r²SCAN+U run on LiV4O5 [P-1, no. 2] finished: max. atomic moment = 2.11 μB, volume magnetization μ_0M = 0.00 T, min(E_non-FM) − E_FM = -263 meV per magnetic atom
r²SCAN run on Ag2Ba3O6 [I4/mmm] finished: max. atomic moment = 0.47 μB, volume magnetization μ_0M = 0.00 T, abs((N_↑ − N_↓)/(N_↑ + N_↓)) at E_F = 0.0 %, min(E_non-FM) − E_FM = -9 meV per magnetic atom
r²SCAN run on CrRu2Os2 [P6_3/mmc, no. 194] finished: max. atomic moment = 2.57 μB, volume magnetization μ_0M = 0.00 T, abs((N_↑ − N_↓)/(N_↑ + N_↓)) at E_F = 0.0 %, min(E_non-FM) − E_FM = -155.1 meV per magnetic atom
r²SCAN+rVV10 run on KMn2SbTe [I4mm, no. 107] finished: max. atomic moment = 4.16 μB, volume magnetization μ_0M = 0.00 T, min(E_non-FM) − E_FM = -353 meV per magnetic atom
GGA-PBE run on Ba2EuI4Cl2 [Cc] finished: max. atomic moment = 6.85 μB, volume magnetization μ_0M = 0.19 T, min(E_non-FM) − E_FM = 0.0 meV per magnetic atom
r²SCAN run on beta-FeB finished: max. atomic moment = 2.19 μB, volume magnetization μ_0M = 0.00 T, abs((N_↑ − N_↓)/(N_↑ + N_↓)) at E_F = 0.0 %, min(E_non-FM) − E_FM = -11 meV per magnetic atom; vs experiment: ordered moment 1.1 μB (for Fe, 4 K, magnetisation), saturation moment per atom 0.56 μB (FeB type, bulk magnetic measurements)
r²SCAN run on MnUN2 [Pmmn, no. 59] finished: max. atomic moment = 3.26 μB, volume magnetization μ_0M = 0.00 T, abs((N_↑ − N_↓)/(N_↑ + N_↓)) at E_F = 0.0 %, min(E_non-FM) − E_FM = -447 meV per magnetic atom
GGA-PBE run on FeOBr [I212121] finished: max. atomic moment = 2.95 μB, volume magnetization μ_0M = 0.00 T